Computed values

crystal & symmetry & case & theory & result & expt. \\
\hline
WAl5 & P6322 & - & PET-OMAD-S (machine-learned potential) & formation enthalpy -0.14 eV atom⁻¹ & - \\
O3-NaCoO2 & - & - & PET-OMat-S (machine-learned potential) & average lattice thermal conductivity at 300 K 26.17 W m-1 K-1; lattice thermal conductivity κ_⊥ (normal to c) at 300 K 34.15 W m-1 K-1; c-axis component of the lattice thermal conductivity tensor at 300 K 10.22 W m-1 K-1; mean κ_lat of the monoisotopic crystal at T = 300 K 26.20 W m-1 K-1 & thermal conductivity 37 W/(m K) (in the basal plane, 300 K) \\
antifluorite K2Se & - & - & DFT-PBEsol & isotropic shear modulus μ (Hill approximation) 8.76 GPa; E_Hill 22.52 GPa; elastic stiffness c11 30.82 GPa; elastic stiffness c12 10.79 GPa; elastic stiffness c44 8.01 GPa & - \\
bcc Mo & - & at 5 GPa & DFT-PBE & DOS within ~0.2 eV of E_F 0.615 states/eV per atom; Fermi velocity averaged over the Fermi surface 8.002 10⁵ m/s & - \\